Within DFT (PBEsol), ZrMnCu2Se4 (space group Fmm2) is found to have a V/N of 22.7 Å³ per atom. Within r2SCAN meta-GGA, Sn2GaPtSr (space group Fmm2) is found to have a V/N of 24.2 Å³ per atom. CdSn2Se2Te (space group P3m1) was studied in rev-vdW-DF2, where its V/N equals 28.5 Å³ per atom. Within r2SCAN+D3(BJ), AgK3O2 (space group Ibam) is found to have a V/N of 19.8 Å³ per atom. In experiments on AgK3O2 (P212121), the volume is 21.24 Å³/atom (diffraction). Within DFT (PBEsol), AgTaO3 (space group C2/m) (+1.6% biaxial strain in the (010) plane) is found to have a V/N of 14.7 Å³ per atom. Experimentally, unstrained AgTaO3 (R3c) has a volume of 12.10 Å³/atom (diffraction). Ga2MoNaF6 (space group Fm-3m) was studied in DFT (PBEsol), where its V/N equals 15.0 Å³ per atom. Within DFT (PBEsol), CaPtSiGe2 (space group I4mm) is found to have a V/N of 18.8 Å³ per atom. Within HSE06 hybrid DFT, ordered Zn0.25Cd0.25Hg0.5Se0.25Te0.75 (space group Pmm2) is found to have a V/N of 32.0 Å³ per atom. Within DFT (PBEsol), ordered GaSb0.5P0.5 (space group P-4m2) is found to have a V/N of 24.1 Å³ per atom. PtPdTe2 (space group C2/m) was studied in HSE06 hybrid DFT, where its V/N equals 21.5 Å³ per atom. CuIrTa (space group Cmcm) was studied in r2SCAN+D3(BJ)-ATM, where its V/N equals 15.0 Å³ per atom. Within r2SCAN meta-GGA, Mg3Sr2O5 (space group Immm) ([001] axis strained uniaxially by +1.6%) is found to have a V/N of 13.0 Å³ per atom.